Simulation summary

Crystal & Space group & Functional & Result & experiment \\
\hline
tetragonal LiCu2TaSe4 & P-42m & HSE06 hybrid DFT & theoretical minimum direct band gap 2.82 eV; mass density 5.06 g/cm³; signed distance to the hull of all other phases (positive above) -7 meV atom⁻¹ & - \\
tetragonal lithium metaborate (LiBO2) & P41212 & evGW0 & theoretical E_gap 11.53 eV & LiBO2 (P21/c): optical gap = 7.56 eV (vacuum-UV transmission cutoff) \\
trigonal CsBeVO4 & P-3m1 & r²SCAN+rVV10 & V/N 15.0 A^3/atom & - \\
KGdPt5Cd2 & R-3m & r2SCAN meta-GGA & net magnetic moment μ 0.80 μB per atom & - \\
rhombohedral K3TaTe4 & R3c & DFT (PBE) & net magnetic moment μ 0.00 μB per atom & - \\
Sr2YTaO6 & P21/c & DFT (PBE) & theoretical minimum direct band gap 3.93 eV & optical gap = 4.7 eV (at room temperature, from the onset of optical absorption) \\
tetragonal La5Al8 & I-4m2 & r2SCAN meta-GGA & theoretical E_gap 0.00 eV & - \\
anti-CdCl2-type caesium oxide & - & r²SCAN+rVV10 & mass density 4.89 g/cm³; E_coh per atom 2.66 eV per atom & density = 4.65 g/cm³ (hexagonal, 298 K), cohesive energy = 2.58 eV per atom (heats of formation) \\